Calculated properties

With PW91, we obtain for orthorhombic WNbO₄ (space group No. 65) (on the lattice of WVO4) a calculated band gap E_g of 0.00 eV.

Calculations on AlB5N5P (space group P3m1) (at 4 GPa) with DFT-LDA yield a calculated band gap E_g of 0.00 eV.

Calculations on orthorhombic Hf₃ZrO₈ (space group No. 25) with DFT-LDA yield a calculated band gap E_g of 4.31 eV.

With DFT-LDA, we obtain for tetragonal InSi₂VO₈ (space group No. 119) a calculated band gap E_g of 1.12 eV.

With HSE06 hybrid DFT, we obtain for ilmenite-type zinc metastannate (space group No. 148) a calculated band gap E_g of 2.98 eV. Experimentally, it has an optical gap of 3.7 eV (at an unstated temperature, by optical absorption).

With HSE06 hybrid DFT, we obtain for BaSrTi2O6 (space group Amm2) (+1% uniaxial strain along [100]) a calculated band gap E_g of 3.43 eV. Experiment gives Ba0.5Sr0.5TiO3 (alloy, Pm-3m) an optical gap of 3.96 eV (film).

With B3LYP, we obtain for tetragonal SrMg₂N₂ (space group No. 99) a calculated band gap E_g of 2.65 eV.

Calculations on orthorhombic Pb₂AlNbO₆ (space group No. 38) with DFT (PBE) yield a calculated band gap E_g of 1.18 eV.

Calculations on cubic STO (at 4.5 GPa) with HSE06 hybrid DFT yield a calculated band gap E_g of 3.39 eV. Experimentally, SrTiO3 (perovskite, Pm-3m) at ambient pressure has a band gap of 3.25 eV (indirect).

With HSE06@PBE, we obtain for gamma-indium monoselenide a calculated band gap E_g of 0.86 eV. Experiment gives it a band gap of 1.32 eV (rhombohedral, indirect).

With DFT-LDA, we obtain for cubic cesium sodium yttrium fluoride (space group No. 225) a calculated band gap E_g of 7.36 eV.

With PBE+D3, we obtain for rhombohedral zinc silicon nitride (space group No. 160) (at 3 GPa) a calculated band gap E_g of 0.81 eV.

With HSE06@PBE, we obtain for wurtzite boron arsenide (+2% biaxial strain in the (0001) plane) a calculated band gap E_g of 1.70 eV. When unstrained BAs (zincblende, F-43m) is measured, the band gap is 1.82 eV.

Calculations on orthorhombic K₄BiAsO₅ (space group No. 38) with rev-vdW-DF2 yield a calculated band gap E_g of 0.00 eV.

Calculations on stishovite (SiO2) (space group P42/mnm) with DFT (PBE) yield a calculated band gap E_g of 5.67 eV. Experimentally, it has an optical gap of 8.75 eV (single crystal, 290 K, optical absorption threshold).

Calculations on orthorhombic Hf₄CN₃ (space group No. 65) with TPSS yield a calculated band gap E_g of 0.00 eV.

With DFT (PBEsol), we obtain for hexagonal Ti₃Co₃Ge₂Si (space group No. 174) (-1% biaxial strain in the (0001) plane) a calculated band gap E_g of 0.00 eV.

With revPBE, we obtain for TiWGe (space group P-62m) (+0.5% biaxial strain in the (11-20) plane) a calculated band gap E_g of 0.00 eV.

With GW (G0W0@PBE), we obtain for trigonal In₂AuCl₃ (space group No. 164) a calculated band gap E_g of 1.83 eV.

Calculations on FeSO4 (space group Pnma) with B3LYP yield a calculated band gap E_g of 3.81 eV.

With HSE06@PBE, we obtain for rhombohedral Ag₂TaNbO₆ (space group No. 146) a calculated band gap E_g of 3.65 eV.

With GW (G0W0@LDA), we obtain for tetragonal BTO (space group No. 99) (-0.5% biaxial strain in the (001) plane) a calculated band gap E_g of 3.42 eV. Measurements on unstrained BaTiO3 (P4mm) find a band gap of 3.3 eV.

With r2SCAN meta-GGA, we obtain for trigonal MgZn₃O₄ (space group No. 156) (-1% biaxial strain in the (0001) plane) a calculated band gap E_g of 1.67 eV. In the lab, MgZn3O4 (alloy, P63mc) shows a band gap of 3.83 eV (film, optical absorption).

Calculations on hexagonal In₂GaAlO₆ (space group No. 187) with HSE06@PBE yield a calculated band gap E_g of 3.46 eV.